Within rev-vdW-DF2, BaPb2As2 (No. 166) is found to have a net moment of 0.00 μB per atom.
Within r²SCAN, Mg3Rh2Cu (No. 65) is found to have a net moment of 0.00 μB per atom.
Fe5Ni3 (P4/mmm) was studied in r²SCAN, where its net moment equals 2.01 μB per atom. Experimentally, Fe0.625Ni0.375 (alloy) has a saturation moment per atom of 1.914 μB (2 K, mean moment, mainly fcc).
fluorite ceric oxide was studied in HSE, where its net moment equals 0.00 μB per atom.
Er2Cu(SO4)2(SeO3)2 (No. 2) was studied in r²SCAN+U (remark: 4f moments left out; the magnetic order is undecided), where its net moment equals 0.05 μB per atom.
Within r²SCAN, CdInAlTe4 (No. 82) is found to have a net moment of 0.00 μB per atom.
Sc4ZnS2 (No. 63) was studied in r²SCAN, where its net moment equals 0.00 μB per atom.
Ti4Zn2O (Fd-3m) was studied in r²SCAN, where its net moment equals 0.00 μB per atom.
Cd2OS (No. 122) was studied in HSE, where its net moment equals 0.00 μB per atom.
LaNbSi3 (No. 194) was studied in r²SCAN, where its net moment equals 0.00 μB per atom.
InAsO4·H2O (P-1) was studied in r²SCAN, where its net moment equals 0.00 μB per atom.
Within HSE, cobaltous chromate (CoCrO4) (No. 63) is found to have a net moment of 0.00 μB per atom.
LaAgNb2O7 (P4/mmm) was studied in r²SCAN, where its net moment equals 0.00 μB per atom.
Within r²SCAN, Sr4RuNbO8 (No. 65) is found to have a net moment of 0.00 μB per atom.
Within HSE, BaGa2GeSe6 (P1) is found to have a net moment of 0.00 μB per atom.
Within r²SCAN, CeAl2Si2 (No. 164) (remark: the magnetic order is undecided) is found to have a net moment of 0.23 μB per atom.
Within r²SCAN, Rb2Mn3S4 (Ibam) is found to have a net moment of 0.00 μB per atom.
Within r²SCAN, bismuth orthotantalate (BiTaO4) (No. 52) is found to have a net moment of 0.00 μB per atom.
Within r²SCAN, ScFeCo2 (R-3m) is found to have a net moment of 1.22 μB per atom.
Within r²SCAN, Ti6Co7Al17 (Fm-3m) is found to have a net moment of 0.00 μB per atom.
PdSe6I2 (No. 2) was studied in optB86b-vdW, where its net moment equals 0.00 μB per atom.
Within r²SCAN, Zr3TiPb2N2 (No. 156) is found to have a net moment of 0.00 μB per atom.
Within r²SCAN, Ba2RhGe (No. 11) is found to have a net moment of 0.00 μB per atom.
Within r²SCAN, MnFeB2 (No. 38) is found to have a net moment of 1.10 μB per atom. Measurements on MnFeB2 (alloy, Pnma) find a saturation moment per atom of 0.6816 μB (magnetometry).